| crystal | space group | system | theory | remark | calculated E_gap [eV] | expt. |
|---|---|---|---|---|---|---|
| Sr4Pt | P2/m | on the lattice of Ba4Pt | r²SCAN | - | 0.00 | - |
| In₂H₂O₂SeS | Pm | - | r²SCAN | - | 1.46 | - |
| A7 Sb | - | +2.25% shear strain between [1-100] and [0001] | HSE06 | - | 0.00 | unstrained Sb (amorphous): band gap = 0.1 eV |
| Cs₂ThBr₃Cl₂I | Fmm2 | - | HSE06 | - | 4.74 | - |
| CdHg₄Se₄Te | Cm | - | PBEsol | - | 0.00 | - |
| ScTiN | P-6m2 | - | LDA | - | 0.00 | - |
| K₂AcLaS₄ | P2/m | - | HSE06 | - | 3.63 | - |
| vacancy-ordered double perovskite Rb₂SnCl₆ | - | +2% uniaxial strain along [001] | RS-DDH | - | 5.46 | unstrained Rb2SnCl6 (Fm-3m): optical gap = 4.42 eV (powder, diffuse reflectance) |
| CsTiO6I | P312 | - | DSH | - | 5.70 | - |
| Sr₂PoS | P4/mmm | - | MGGAC | - | 2.62 | - |
| Ti3Cu | P4/mmm | - | HSE06 | - | 0.00 | - |
| Zn4SSeTe2 | Cm | - | HSE06 | - | 1.35 | - |
| As2O2S | C2/c | - | HSE06 | - | 2.65 | - |
| CuAlSnSe₄ | I4̄ | -2% biaxial strain in the (001) plane | HSE06 | - | 1.72 | unstrained CuAlSnSe4 (tetragonal): band gap = 1.9 eV |
| InAl₂NP₂ | Imm2 | - | r²SCAN | - | 1.33 | - |
| Ti₂SSeTe₂ | P3m1 | -2.4% biaxial strain in the (0001) plane | HSE06 | - | 0.00 | - |
| GaAl₃N₃As | P3m1 | -2.4% biaxial strain in the (0001) plane | HSE12s | - | 0.00 | - |
| MgY2ScN | P4/mmm | - | AM05 | - | 0.00 | - |
| ZrTiW₄Mo₆ | C2/m | on the lattice of ZrTiV4Mo6 | r²SCAN | - | 0.00 | - |
| MgTiNi₂ | Fm3̄m | - | LDA | - | 0.00 | - |
| PdAlSb | F4̄3m | on the lattice of NiAlSb | PBEsol | - | 0.00 | - |
| BaSiF₆ | R3̄m | - | HISS | - | 11.45 | - |
| SrCaSb | I4/mmm | - | HISS+SOC | - | 0.77 | - |
| Zr₄FePd | P4/mmm | - | PBEsol | - | 0.00 | - |
| Ta3NbAu6 | Amm2 | - | HSE06 | - | 0.00 | - |
| CaTe | P63/mmc | +1% uniaxial strain along [1-100] | HSE06 | - | 2.45 | unstrained CaTe (Fm-3m): optical gap = 4.1 eV |
| TaNb2VC4 | P3m1 | on the lattice of TaNb2SiC4 | HSE06 | - | 0.00 | - |
| IrSnSe₄ | P1̄ | - | HISS | - | 0.00 | - |
| Sc₂InGaN₄ | Pm | - | MS2 | - | 1.67 | - |
| AlB6N4P3 | R3m | +3% biaxial strain in the (0001) plane, other dimensions held | r²SCAN | - | 0.36 | - |
| gray Se | - | +0.8% biaxial strain in the (11-20) plane | PBEsol+D3 | doubtful: it relaxed to a cell whose proportions differ from the given one's by over 8% | 0.18 | unstrained Se (hexagonal, P3121): band gap = 1.74 eV (300 K) |
| MgCd₂HgS₄ | Pm | - | HSE06 | - | 2.12 | - |